Crystal, Space group, System, Theory, Remark, Result, measured
HfVO₄, I-4m2, -, PET-OMat-S (machine-learned potential), -, volume 12.8 Å³/atom, -
Zn₂AlInP₂S₂, R3m, periodic 1/1 multilayer, LDA, -, hole mass (harmonic mean over directions) 0.277 m_e, -
ZrTiS₄, P-3m1, -, PBE+D3(BJ), -, bulk modulus 41 GPa, -
Mg₃Sb₂P₄, P-43m, -, rVV10, -, calculated band gap 0.00 eV, -
CdMg₃S₄, Cm, -, TPSS, -, hole mass (harmonic mean over directions) 0.657 m_e, -
Sc₂NbVSi₄, Pm, periodic 1/1 multilayer, optB88-vdW, -, formation energy -0.61 eV/atom, -
TiCuNiAl, P4mm, -, PET-OMat-S (machine-learned potential), -, shear modulus (Hill average) 30.52 GPa; Young's modulus (Hill average) 85.10 GPa; elastic constant C11 137.0 GPa; elastic constant C12 134.5 GPa; elastic constant C13 126.0 GPa; elastic constant C33 164.7 GPa, -
CrSe2, -, "sheet, two layers, parallel, Se over a deeper Se", rVV10, -, net magnetic moment 0.71 μB/atom, -
MoVS₂TeSe, P3m1, periodic 2/2 multilayer, PBE+D3(BJ), -, density of states within about 0.4 eV of the Fermi level 0.346 states/eV per atom; spin polarisation near the Fermi level -27.26 %; largest spin moment on one atom 0.673 μB, -
VS₂, -, isolated sheet, LDA, -, net magnetic moment 0.00 μB/atom, -
Ag, -, -, PBEsol, -, density 10.76 g/cm³; mean distance to the nearest neighbour 2.866 Å; lattice constant a 4.054 Å; mean distance from Ag to its 12 nearest neighbours 2.866 Å, "density = 10490 kg/m³ (>99% pure), a = 4.086 Å (fcc)"
In2GaAlAs4, Cm, -, PBE0, -, calculated band gap 1.58 eV, -
CrPCl, -, isolated sheet, r2SCAN+rVV10, -, calculated band gap 1.19 eV, -
MoSeTe, P-6m2, -, PBE+D3(BJ), doubtful, static dielectric constant 18.1, -
YAlO₃, R-3c, -, SevenNet-0 (machine-learned potential), -, volume 10.4 Å³/atom, YAlO3 (P63/mmc): volume = 12.34 Å³/atom (diffraction)
VSnSe₂S₂, P3m1, periodic 2/2 multilayer, PBE+D3(BJ), -, net magnetic moment 0.17 μB/atom, -
A15 InNb₃, -, -, LAK, "doubtful: the average over energy may be far from the value at the Fermi level itself, and can even change the other way", density of states within about 0.4 eV of the Fermi level 1.196 states/eV per atom, -
CoNiSi₄, P4/mmm, periodic 1/1 multilayer, PBE, -, calculated band gap 0.00 eV, -
LaTeF, P6₃mc, -, r²SCAN, -, density 5.601 g/cm³; mean distance to the nearest neighbour 2.759 Å; lattice constant a 4.331 Å; lattice constant c 10.42 Å; mean distance from La to its 3 nearest neighbours 2.541 Å, -
Ga₂Al₂Se₃S₃, P1, periodic 2/2 multilayer, PET-OMat-S (machine-learned potential), -, volume 24.5 Å³/atom, -
Y₂Au₂SnGe, P3m1, periodic 2/2 multilayer, r²SCAN, -, volume 22.2 Å³/atom, -
HfZrC₂, P-6m2, -, PBE, -, density of states within about 0.4 eV of the Fermi level 0.171 states/eV per atom, -
MoTe2, -, "sheet, two layers, parallel, Te over Te", PBE+D3(BJ), -, lattice constant a 3.498 Å; mean distance to the nearest neighbour 2.718 Å; height between the outermost atoms 11.27 Å; spacing of the two layers' centres 7.635 Å, -
Sn2TeSSe2, Cm, 1 + 1 superlattice, PBE+D3(BJ), -, formation energy -0.31 eV/atom, -
ScAlO₃, Pm-3m, -, PBEsol, -, mean electron effective mass 0.59 m_e, -
Co₄Mn₂TiSb, P4/mmm, periodic 1/1 multilayer, PBE, -, formation energy -0.20 eV/atom, -
HgZnS2, P63mc, -, PET-OMat-S (machine-learned potential), -, shear modulus (Hill average) 24.13 GPa; Young's modulus (Hill average) 63.56 GPa; elastic constant C11 85.50 GPa; elastic constant C12 42.51 GPa; elastic constant C13 38.56 GPa; elastic constant C33 113.8 GPa, -
AlInMnNi, P4/mmm, periodic 2/2 multilayer, PET-OMat-S (machine-learned potential), -, bulk modulus 108 GPa, -
ZrTiGe₂, Amm2, -, rev-vdW-DF2, -, volume 18.0 Å³/atom, -
Pt₂SeTe, -, "isolated sheet, bilayer, 0° twist, Se atop Pt", PBE+D3(BJ), -, lattice constant a 3.836 Å; mean distance to the nearest neighbour 2.529 Å; height between the outermost atoms 10.85 Å; spacing of the two layers' centres 6.875 Å, -
CsSnClI₂, P4/mmm, -, WC, doubtful: the gap is so narrow that the bands may be inverted, hole mass (harmonic mean over directions) 0.033 m_e, -
AlGaNP, Pc, periodic 2/2 multilayer, PET-MAD-S 1.6 (machine-learned potential), -, volume 15.2 Å³/atom, -